Simulation summary

[HSE06] BF₈Sb (#63): calculated minimum direct band gap = 7.03 eV
[r²SCAN+rVV10] F₆SnSr(1 0 2) surface (#84), atoms: as cut, against: CdTe: semilocal ionisation potential IP = E_vac − E_V = 10.22 eV, E_vac − E_CBM (semilocal DFT) = 4.30 eV, electron injection barrier from CdTe (non-hybrid DFT) = 0.04 eV, E_v(CdTe) − E_v at the semilocal DFT level = 4.72 eV, limiting barrier height for carriers from CdTe without a hybrid functional = 0.04 eV
[HSE06] BaTbCuSeS2 (Pnma): ρ_calc = 5.78 g cm⁻³, decomposition energy (negative if stable) = -3 meV/atom
[HSE06] Al₂Se₂Te (#9): calculated energy band gap = 1.88 eV
[PBEsol] GeO₅Sr₃ (#205): shear modulus μ = 39 GPa, E-modulus = 102 GPa
[RPBE] C₆Hf₅Ti (#12): RPBE-calculated hydrogen adsorption energy ΔE_H* = -0.44 eV, RPBE-calculated oxygen adsorption energy ΔE_O* = 0.02 eV, RPBE adsorption energy difference E_ads(H) − E_ads(O) = -0.45 eV
[r2SCAN] Nb₃NdO₉ (#33): shear modulus μ = 91 GPa, E-modulus = 234 GPa
[r2SCAN] B₃Nb₂Sb (#74): volume = 13.8 A^3/atom
[r2SCAN] Ag3Hg2Zn2 (I4/mmm), (105) surface: E_vac − E_F = 4.23 eV
[r2SCAN] Ge₂MgS₂ (#164): bulk modulus K = 68 GPa
[r2SCAN] As₄Gd₂KRu₈Si₄(0 0 1) surface (#123): surface energy σ = 0.18 J/m^2
[r2SCAN] Al₄PdRu₃ (#47): bulk modulus K = 209 GPa
[r²SCAN+rVV10] Ba₂FeIO₃ (#129): volume = 20.4 A^3/atom
[r2SCAN] CoMoTc₂Ti₂ (#164): net magnetization = 0.19 μ_B/atom
[the study of a defect (r²SCAN+rVV10, along one configuration coordinate)] BeSe₂Zn (#33), As_Se: room-temperature spectral width of the acceptor emission = 0.36 eV, total Huang-Rhys (HR) factor of the defect centre = 9.9
[r2SCAN] Bi₅Nb₂O₁₂ (#12): net magnetization = 0.00 μ_B/atom
[r2SCAN] BaLaS₂(101̄7) surface (#166): surface energy σ = 0.68 J/m^2
[the study of a defect in HSE06 (with r²SCAN+rVV10's lattice and size correction)] O₄VY (#141), Hᵢ: HSE06 donor level of H_i below the conduction band minimum = 1.41 eV, depth of the deepest CTL from the closest band edge (HSE06 hybrid functional) = 1.41 eV, HSE06 formation energy of H_i⁺ at the VBM (H₂ gas reference) = -2.20 eV
[r2SCAN] GeO₃Tl₂ (#62): volume = 18.8 A^3/atom
[r2SCAN] Ir₃Nb₃Os₂(1 0 2) surface (#86): surface energy σ = 2.58 J/m^2
[r2SCAN] AgAu₂LiO₆Ti₂ (#63): ρ_calc = 7.96 g cm⁻³, decomposition energy (negative if stable) = -2 meV/atom, cohesive energy = 5.17 eV atom⁻¹
[QSGW] AsRhSe (#198): calculated energy band gap = 1.46 eV
[r2SCAN] Cs2BaZn4Ga4Sb8O32 (P-4) (remark: with most of the surface rearranged): elongation of the Wulff shape = 2.25, fractional area of the dominant set of symmetry-equivalent faces on the Wulff polyhedron = 46 %, weighted surface energy of the Wulff shape = 0.89 J/m^2, energy of formation of a 5 nm nanocrystal = -1.689 eV atom⁻¹
[r²SCANh] Ba2BiInO6 (Fm-3m): heat of formation = -2.13 eV atom⁻¹
[r2SCAN] AsPdZr (#59): net magnetization = 0.00 μ_B/atom
[r²SCAN+rVV10] InN₁₂Si₆Ta₃ (#189): bulk modulus K = 118 GPa
[r2SCAN] Ba3LaB24 (Im-3m): ρ_calc = 4.43 g cm⁻³, decomposition energy (negative if stable) = 1 meV/atom, cohesive energy = 6.20 eV atom⁻¹, DOS at E_F = 0.05 per eV per atom
[r2SCAN] AuBMn (#63): largest local moment = 3.24 Bohr magnetons, saturation magnetisation μ_0M_s = 0.00 T, magnitude of the spin polarization at the Fermi level = 0.00 %, energetic preference for ferromagnetism over the lowest-lying alternative ordering = -15 meV per magnetic atom
[G₀W₀@r²SCAN] AlAs₂LiRb₂ (#72), start: r²SCAN: smallest direct energy gap from single-shot GW with r²SCAN orbitals and eigenvalues = 3.08 eV, smallest vertical gap minus band gap by single-shot GW on r2SCAN orbitals = 0.13 eV
[r2SCAN] As₄HfSc₃ (#221): volume = 20.2 A^3/atom
[r²SCAN+rVV10] NNaSn (#156): volume = 17.2 A^3/atom [experiment: NNaSn (P63mc): volume 17.44 Å³/atom (220 K, diffraction)]
[r²SCAN, against HSE06's band edges] Cu₂HfRb₂Te₄ (#132), Hᵢ: acceptor transition level relative to the valence band maximum = 1.05 eV, depth of the defect's deepest level from the nearer band edge = 1.00 eV